Simulation summary

Q: What does HSE03 give for MnP-type PdSi in Pnma (-3.6% isotropic strain within the (100) plane)?
A: The calculated band gap is 0.00 eV.
Experimentally, unstrained PdSi (B31, Pnma) has a band gap of 0 eV (a metal, no gap).

Task: estimate the DFT (PBEsol) result for tungsten molybdenum oxide (WMoO6) in R3m.
Answer: calculated direct band gap 1.846 eV

Q: What does r2SCAN meta-GGA give for In2GaAsP2 in I-4m2?
A: The heat of formation is -0.39 eV per atom.

Q: What does DFT-LDA give for scandium vanadium boride (ScVB4) in P6/mmm?
A: The elastic constant C33 is 462.4 GPa, the elastic constant C44 is 259.1 GPa, the νH is 0.125, the polycrystalline longitudinal sound velocity is 11.45 km s⁻¹, the transverse elastic wave velocity in the polycrystal is 7.493 km s⁻¹ and the elastic-constant Debye temperature TD is 1202 K.

Task: estimate the SOGGA result for niobium nitride (Nb2N) in R-3m.
Answer: average volume per atom 13.3 A^3/atom

Task: estimate the PET-OMat-S (machine-learned potential) result for LaScZn2 in P4/mmm (remark: without LO-TO splitting).
Answer: maximum zone-center phonon frequency (no LO-TO splitting) 180 1/cm

Q: What does DFT (PBEsol) give for CoNi5 in P4/mmm (-1.6% uniaxial strain along [110])?
A: The net magnetic moment μ is 0.79 Bohr magnetons per atom.

Task: estimate the SevenNet-0 (machine-learned potential) result for SrNi3 in R-3m.
Answer: bulk modulus 65 GPa

Q: What does PET-MAD-S 1.6 (machine-learned potential) give for hafnium tantalum molybdenum carbide (HfTa2Mo3C6) in P4/mmm?
A: The shear modulus (VRH average) is 125.4 GPa, the modulus of elasticity (Hill average) is 327.2 GPa, the elastic constant C11 is 434.5 GPa, the elastic constant C12 is 295.6 GPa, the elastic constant C13 is 112.8 GPa and the elastic constant C33 is 605.4 GPa.

Task: estimate the r2SCAN meta-GGA result for NbAs2 in C2/m (+1% biaxial strain in the (001) plane).
Answer: average volume per atom 18.5 A^3/atom
In experiments on unstrained NbAs2 (C2/m), the volume is 18.01 Å³/atom (295 K, diffraction).

Task: estimate the HSE06 hybrid DFT result for the Pt-Zn-Ag compound PtZnAg2 in P-6m2 (using the PtAuAg2 cell parameters) (remark: doubtful).
Answer: average Fermi velocity 10.19 10⁵ m/s

Task: estimate the DFT (PBEsol) result for calcium iridium arsenide (CaIr2As2) in I4/mmm.
Answer: D(E) averaged from about 0.2 eV below to about 0.2 eV above EF 0.411 states/eV per atom